Mn2Co (P-3m1) by PBEsol+DMFT -> largest lasting magnetic moment of any d shell in the paramagnetic regime 2.770 Bohr magnetons, maximum instantaneous local moment of a d shell 3.150 Bohr magnetons
In2GaAl2N5 (I-4m2) by PBEsol (remark: doubtful) -> static dielectric constant κ 11.2
CaNiC2 (Amm2) by HSE06 -> average volume per atom 12.5 Å³ per atom
Ta2Nb (I4/mmm) by PBEsol -> Debye characteristic temperature from elastic data 269.3 K
CdBeZn2S4 (P3m1), +6.75% shear strain between [1-100] and [0001] by r2SCAN -> E_strain 7.034 meV per atom, shear stress component 1.691 GPa
WCl6 (R-3), at 2 GPa by LDA -> average volume per atom 20.8 Å³ per atom [expt.: WCl6 (R-3) at ambient pressure: volume 25.50 Å³/atom (diffraction)]
K3Au3P2 (R-3m) by GAM -> calculated electronic band gap 1.38 eV
L12 NbRh3 by WC -> DOS near EF (about ±0.2 eV) 0.566 states/eV per atom, average electron speed at the Fermi level 5.252 10⁵ m/s